formula; space group; system; method; result; experiment
LaTaN2O; Fmmm, no. 69; +1.5% biaxial strain in the (001) plane, other dimensions held; HSE06; "calculated minimum direct energy gap 1.565 eV; m_h* (harmonic average over directions) 1.888 mₑ; energy difference ΔE with respect to the unstrained lattice 8.637 meV/atom; average in-plane stress (σ_xx + σ_yy)/2 (tensile > 0) 7.194 GPa"; unstrained LaTaN2O (alloy, Imma): band gap 2.0 eV (optical measurement)
CuAg3Mo2Te8; F222, no. 22; -1% biaxial strain in the (010) plane; HSE06; calculated minimum direct energy gap 0.496 eV; -
Ba3As2S8; P-3m1, no. 164; +1.5% biaxial strain in the (0001) plane; DD-r2SCANH; "calculated minimum direct energy gap 2.854 eV; median of the optical transition energies 7.847 eV"; -
CBr3F3Ge; C2/m, no. 12; -; r2SCAN+D3(BJ); calculated minimum direct energy gap 3.873 eV; -